Crystal, Symmetry, System, Theory, Remark, Result, expt.
VWMoSi₆, "Fmm2, orthorhombic", -, PET-MAD-S 1.6 (machine-learned potential), -, lowest zone-centre optic mode frequency (negative when imaginary) 153.6 cm-1, -
WMoS₃Se, "Cm, monoclinic", "+2.25% shear, axes [001] and [010]", GFN1-xTB (tight binding), doubtful: it relaxed to a cell whose proportions differ from the given one's by over 8%, computed lowest direct bandgap 1.760 eV, -
MoRuSi, P-62m, -, PET-OMat-S (machine-learned potential), without LO-TO splitting, highest-frequency Γ mode without LO–TO splitting 434 cm-1, -
tantalum(V) oxide, "Pmmn, orthorhombic", -, DFT-PBE, -, volume per atom 14.2 Å³/atom, Ta2O5 (Pmmm): volume 12.73 Å³/atom (diffraction)
GdRu₂, "Fd3̄m, cubic", +1.2% biaxial strain parallel to (001), DFT (LDA), -, electronic density of states near the Fermi level (within about 0.2 eV) 1.054 states/eV per atom; spin polarization near the Fermi level 17.75 %; maximum spin magnetic moment on a single atom 6.786 Bohr magnetons; E_strain 1.457 meV/atom; half-trace of the in-plane stress tensor (compression negative) 1.154 GPa, -
EuLa₂Te₄, "I4̄2d, tetragonal", -, PBE+U, -, net magnetic moment μ 1.00 μ_B/atom, -
indium(II) sulfide, -, "freestanding sheet, uniaxial ε = -2.4% along the shortest lattice translation", PBE+D3(BJ)+SOC, -, conduction-band effective mass 0.26 m_e, -
orthorhombic tridymite (silicon dioxide), "C222₁, orthorhombic", -0.75% uniaxial strain parallel to [100], non-SCC DFTB (tight binding), -, "E_strain 0.111 meV/atom; uniaxial stress (+ tensile, − compressive) -0.335 GPa", -
Mg2ZnSSe2, I-4m2, -, DFT-PBE, -, orientationally averaged effective hole mass (harmonic average) 0.474 m_e, -
Zr4S5Se3, -, sheet, hybrid DFT (HSE06), -, E_vac − E_VBM 6.44 eV, -
WMoSe2Te2, P3m1, +0.75% biaxial strain in the (0001) plane, DFT (LDA), -, conduction-band effective mass 0.48 m_e, -
CuInGeS₄, "I4̄, tetragonal", "ε_biax = +2.4% in the (001) plane, all other strains zero", GLLB-SC, -, computed lowest direct bandgap 2.313 eV, -
indium metal, "Im3̄m, cubic", -, PET-OMat-S (machine-learned potential), -, elastic stiffness coefficient c11 43.31 GPa; elastic stiffness coefficient c12 35.21 GPa; elastic stiffness coefficient c44 -0.10 GPa, -
CeCu₃GaAl, "P2/m, monoclinic", -, DFT (LDA), -, shortest Al–X distance (X in the first shell) 2.495 Å; maximum first-shell Al–neighbour separation r_max 2.601 Å, -
CuVP₂O₈, "P2₁/m, monoclinic", -, PBE+U, -, cell parameter a 4.921 Å; lattice parameter b 5.965 Å; unit-cell edge length c 10.03 Å; β angle of the conventional unit cell 94.40 °, -
LaLuF₆, "P2/m, monoclinic", +0.8% uniaxial strain parallel to [010], SevenNet-l3i5 (machine-learned potential), -, "E_strain 0.334 meV/atom; uniaxial stress (+ tensile, − compressive) 0.834 GPa", -
Ba2ZrPbO6, P4/mmm, -, DFT-PBEsol, -, ΔE_f -2.61 eV atom⁻¹, -
CuPt-ordered In₀.₅Ga₀.₅Sb, -, -, WC, doubtful, electronic density of states near the Fermi level (within about 0.2 eV) 0.022 states/eV per atom, -
Mo₃SnTe₈, "P6̄m2, hexagonal", -, DFT (LDA), doubtful: it includes the strain energy of another functional's geometry, ΔE_f -0.18 eV atom⁻¹, -
SnCdSeTe, "R3m, rhombohedral", with the lattice vectors of SnGeSeTe, DFT (LDA), without LO-TO splitting, highest-frequency Γ mode without LO–TO splitting 138 cm-1, -
ordered Mg₀.₄Zn₀.₆O, "R3̄m, rhombohedral", at a pressure of 6 GPa, DFT-PBE, -, volume per atom 9.6 Å³/atom, -
Mg₅ZnSe₆, "P4/mmm, tetragonal", -, DFT-PBEsol, -, computed band-gap energy 0.54 eV, -
alpha-PbF2, Pnma, +0.5% biaxial strain in the (010) plane, HSE06@PBE, -, computed lowest direct bandgap 5.784 eV, "unstrained PbF2 (cubic, Fm-3m): band gap 5.0 eV"
perovskite Ti₃AlC, -, at a pressure of 2 GPa, DFT-PBE, -, volume per atom 14.5 Å³/atom, -